compound; symmetry; case; measured; theory; remark; result
nitrogen; Immm, orthorhombic; -; N2 (Pa-3): optical gap 8.5 eV (film, 6 K, VUV absorption); TASK; -; calculated E_g 8.30 eV
C3H5As3O8; Cmc21, orthorhombic; -; -; rVV10; without LO-TO splitting; top zone-centre optical mode 3119 cm-1
ReTe2Cl12; P-1; +1.2% uniaxial strain along [001]; -; DFT-LDA; -; maximum local spin moment 1.933 Bohr magnetons
Ta2Co2GeSi; Pmc21, orthorhombic; -; -; r²SCAN; -; cell volume per atom 13.4 Å3/atom
CrPt; P4/mmm, tetragonal; -; -; mBEEF; -; calculated E_g 0.00 eV
Mn3Ga2Si; Cmmm, orthorhombic; using the Mn3Al2Si cell parameters; -; r²SCAN; -; "average nearest-neighbor distance 2.583 angstrom; ⟨d⟩ from the Ga site to its 12 NNs 2.627 angstrom"
Mo3VS8; Cmcm, orthorhombic; -; -; r2SCAN+rVV10; -; cell volume per atom 17.7 Å3/atom
CdInBr3; Pnma, orthorhombic; -; -; r2SCAN+rVV10; doubtful: it includes the strain energy of another functional's geometry; formation energy -1.10 eV per atom
In2HfBr2I4; C2/m; +3% biaxial strain in the (100) plane; -; MACE-MPA-0 (machine-learned potential); doubtful: it relaxed to a cell whose proportions differ from the given one's by over 8%; "total energy per atom referenced to zero strain 2.714 meV/atom; mean in-plane stress σ_∥ (positive = tensile) 0.254 GPa"
C10H7N3; P-1, triclinic; -; -; HSE06+D3(BJ); -; calculated E_g 3.11 eV
Ag2CdSnSTe3; Cc, monoclinic; -; -; evGW0@r2SCAN; -; calculated E_g 0.33 eV
xenon; P63/mmc, hexagonal; (0001) plane strained biaxially by -3.6%; -; HSE06+D3; -; strain perpendicular to the (0001) plane 1.482 %